Calculations on Ba2SrNa [P4mm] with DFT-r2SCAN yield a volume per atom of 57.9 A^3/atom.
With EAM (force field), we obtain for CoAuCu [P3m1] (+1% biaxial strain in the (11-20) plane) a volume per atom of 13.7 A^3/atom.
Calculations on CdPt5P [P4/mmm] with DFT-r2SCAN yield a volume per atom of 15.7 A^3/atom.
Calculations on BaCdGe [P63/mmc] with DFT (LDA) yield a volume per atom of 28.4 A^3/atom. Experiment gives BaCdGe (P63/mmc) a volume of 29.99 Å³/atom (diffraction).
With SevenNet-l3i5 (machine-learned potential), we obtain for HfZr2TiO8 [I-42m] (+1% biaxial strain in the (001) plane) a volume per atom of 11.5 A^3/atom.
Calculations on Sn3SeTeS [C2] with N12 (remark: doubtful: the cells may differ in a second way, such as a distortion that only some of them made, so their differences needn't come from the stated change) yield a volume per atom of 28.0 A^3/atom.
Calculations on Cs2NaYCl6 [Fm-3m] with DFT-PBEsol yield a volume per atom of 30.2 A^3/atom. When it is measured, the volume is 30.97 Å³/atom (diffraction).
Calculations on MgAu2F8 [C2/m] (under biaxial strain of -3% in the (001) plane) with HSE06+D3(BJ) yield a volume per atom of 13.3 A^3/atom. Measurements on unstrained MgAu2F8 (P21/c) find a volume of 14.02 Å³/atom (diffraction).
Calculations on Ga6N5As [P31m] with DFT-HSE06 yield a volume per atom of 12.8 A^3/atom.
With Stillinger-Weber (force field), we obtain for CdZn2S3 [Imm2] a volume per atom of 21.3 A^3/atom.
Calculations on IrRuPt2O8 [Immm] with DFT-HSE06 (remark: doubtful) yield a volume per atom of 10.6 A^3/atom.
Calculations on MgZnO2 [C2/m] (at 10 GPa) with DFT-r2SCAN yield a volume per atom of 9.1 A^3/atom.